First-principles data

crystal & space group & case & functional & remark & result & experimental value \\
\hline
SrCdO2 & R-3m & at the lattice parameters of SrCaO2 & HSE06@PBE & - & calculated band gap 3.22 eV & - \\
beta-CoAl & - & - & DFT-r2SCAN & - & bulk modulus B_0 199 GPa & bulk modulus = 162 GPa (CsCl type) \\
CoNi7Ge4Si4 & Pm & - & DFT-PBEsol & - & mean density of states in a window of roughly ±0.4 eV centred on E_F 0.299 states/eV per atom & - \\
TaReSe4 & P-6m2 & - & DFT-PBEsol & - & magnetization M 0.00 Bohr magnetons per atom & - \\
AuI & P42/ncm & - & rev-vdW-DF2 & - & volume 32.3 Å3/atom & volume = 32.48 Å³/atom (diffraction) \\
Sn3Si5Ge8 & Pmm2 & - & DFT-PBE & - & volume 24.8 Å3/atom & - \\
double perovskite Ba2FeMoO6 & Fm-3m & at 6 GPa & LAK & - & mean density of states in a window of roughly ±0.2 eV centred on E_F 0.185 states/eV per atom; spin polarization ratio near the Fermi energy -100 %; max. atomic spin moment m_s 3.954 μB & Ba2FeMoO6 (Fm-3m): ordered moment = 4.1 μB (for Fe, give or take 0.1, at 10 K, by neutron diffraction, on a powder) \\
Sn2GeSiO8 & P3m1 & - & rigid-ion Morse (force field) & - & volume 23.4 Å3/atom & - \\
L12 TaCo3 & Pm-3m & +3% (111) biaxial strain & DFT-PBEsol & - & cell parameter a 3.640 angstrom; ρ_calc 12.33 g/cc; ⟨d_NN⟩ 2.534 angstrom; minimum first-shell coordination distance d_min of Co 2.534 angstrom; longest Co–neighbour distance in the first coordination sphere 2.613 angstrom; ε_⊥ (normal to the (111) plane) -1.677 % & unstrained TaCo3 (α, Cu3Au type, Pm-3m): density = 12.25 g/cm³ (X-ray density, metastable phase, X-ray diffraction); unstrained TaCo3 (α, fcc, Pm-3m): a = 3.647 Å \\
ScIn2YN4 & C2/m & - & DFT-PBE & doubtful: it includes the strain energy of another functional's geometry & heat of formation -0.72 eV/atom & - \\
WZrSb2Cl2 & P-6m2 & - & SCAN & - & mean density of states in a window of roughly ±0.2 eV centred on E_F 0.461 states/eV per atom & - \\
CdAs2O6 & P-31m & - & PET-OMat-S (machine-learned potential) & - & volume 11.6 Å3/atom & volume = 10.91 Å³/atom (293 K, diffraction) \\
TiNbMo2 & C2/m & - & PET-OMat-S (machine-learned potential) & - & heat of formation -0.06 eV/atom & - \\
GeSi3O8 & Cmmm & -0.8% (001) biaxial strain & TPSS & - & volume 8.3 Å3/atom & - \\
Na2Hf3Cl8 & R3m & - & DFT-r2SCAN & - & heat of formation -1.74 eV/atom & - \\
rock-salt ScN & Fm-3m & - & optB88-vdW & - & volume 11.4 Å3/atom & volume = 11.46 Å³/atom (diffraction) \\